Computed values

Calculations on the Li-Rh-Al compound LiRhAl2 (#225) (under biaxial strain of +2% in the (001) plane) with PET-OMat-S (machine-learned potential) yield an average volume per atom of 13.9 Å³ per atom. In the lab, unstrained LiRhAl2 (Fm-3m) shows a volume of 13.35 Å³/atom (diffraction).
With r²SCAN+rVV10, we obtain for ordered W0.75Mo0.25STe (#6) a theoretical energy band gap of 0.00 eV.
Calculations on the Ta-Ru-Ir-Co compound TaRuIrCo (#47) (+2.4% axial strain in the [010] direction) with PET-OMat-S (machine-learned potential) yield a strain-induced change in total energy of 5.993 meV/atom and a uniaxial stress (+ tensile, − compressive) of 5.596 GPa.
With DFT (LDA), we obtain for ordered Sr0.5Ca0.5SnO3 (#44) an average volume per atom of 12.6 Å³ per atom.
With DFT-PBEsol, we obtain for strontium titanium tin oxide (Sr2TiSnO6) (#87) (uniaxial strain ∥ [001]: +1.5%, transverse dimensions constant) a strain-induced change in total energy of 2.427 meV/atom and a uniaxial stress (+ tensile, − compressive) of 4.431 GPa.
With r²SCAN+rVV10, we obtain for L12 NbRu3 (Pm-3m) a density of states within about 0.2 eV of the Fermi energy of 1.045 states/eV per atom, a ⟨vF⟩ of 5.179 10⁵ m/s, a modulus of rigidity (Hill average) of 139.5 GPa, a Hill Young's modulus EH of 361.7 GPa, a second-order elastic constant C11 of 416.9 GPa and a second-order elastic constant C12 of 235.1 GPa.
Calculations on PdCuIn (P3m1) (on the lattice of AgCuIn) with DFT-PBEsol yield a density of states within about 0.2 eV of the Fermi energy of 0.372 states/eV per atom and a ⟨vF⟩ of 8.314 10⁵ m/s.
Calculations on LaFeSi (P4/nmm) (at 5 GPa) with DFT-PBEsol yield a density of states within about 0.2 eV of the Fermi energy of 0.848 states/eV per atom.
Calculations on HfVO4 (Pmmn) (at 8 GPa) with BLYP yield a theoretical energy band gap of 0.00 eV.
With PET-OMat-S (machine-learned potential), we obtain for GeSiN2O (#4) (under biaxial strain of +2.25% in the (100) plane) a strain-induced change in total energy of 9.427 meV/atom and an avg. in-plane stress (+ = tension) of 5.070 GPa.
Calculations on In4NPAs2 (#111) with DFT-PBEsol yield an a of 5.743 Å, a length of lattice vector c of 5.766 Å, a calculated density of 5.712 g/cm³, an average nearest-neighbor distance ⟨dNN⟩ of 2.370 Å, a shortest P–X distance (X in the first shell) of 2.549 Å and a longest center-to-vertex distance in the P coordination polyhedron of 2.549 Å.
With AM05, we obtain for ScAl2N3 (P63mc) a theoretical Eg (direct) of 3.211 eV.